First-principles data

According to r2SCAN, the (30-1) facet of Y5Au2 intermetallic (C2/c, monoclinic) has a work function of 3.10 eV. At the linear response in r2SCAN level, the titanium vanadium carbide Ti2V3C4 (C2/m, monoclinic) shows an electron-phonon coupling λ of 0.32. At the r2SCAN level, the (11-20) surface of SrZnOSe (P63mc) shows a surface energy of 0.65 J/m². Experimentally, Bi2TeSe2 (alloy, R-3m) has a band gap of 0.25 eV (ARPES at 10-80 K). According to HSE06, tetradymite-type Bi2TeSe2 has a calculated least direct gap of 1.19 eV. At the G₀W₀@r2SCAN level, ditantalum boride (Ta2B) (I4/mcm, tetragonal) shows a lifetime of electrons at 2 eV by G0W0 of 10.4 fs, an inelastic mean free path of electrons at 2 eV by G0W0 of 6.7 nm, an inelastic mean free path of electrons at 5 eV by G0W0 of 1.1 nm, a lifetime of holes at 2 eV by G0W0 of 9.3 fs and an inelastic mean free path of holes at 2 eV by G0W0 of 2.5 nm. At the perturbation theory (r2SCAN) level, the magnesium cadmium zinc oxide MgCd2ZnO4 (Imma, orthorhombic) shows an electronic permittivity, as AMSET was given it of 4.8. At the r2SCAN level, ordered PtIn0.5Ga0.5 (P2_1/m, monoclinic) shows a width of the hyperbolic range of photon energy of 0.00 eV, a chroma C* of 2, a lightness L* of 77, a redness a* of 2, a yellowness b* of 2 and a least plasma energy over polarisations of 4.94 eV. According to perturbation theory (r2SCAN+U), PbCuAsO4 (P-1, triclinic) has an electronic permittivity, as AMSET was given it of 4.3. According to PBEsol, SrGeTeO6 (P312, trigonal) has a density of 5.25 g/cm³ and an energy above competing phases of -61 meV/atom. At the PBE0 level, barium tritelluride (BaTe3) (P-42_1m, tetragonal) shows a formation energy of -1.05 eV per atom. At the r2SCAN level, YNiGa4 intermetallic (Cmcm, orthorhombic) shows a density of 7.02 g/cm³, an energy above competing phases of 8 meV/atom, a cohesive energy of 3.92 eV/atom and a states at Fermi level of 0.30 per eV per atom. At the r2SCAN level, CuIn3P2S2 (Fmm2, orthorhombic) shows a bulk modulus of 67 GPa.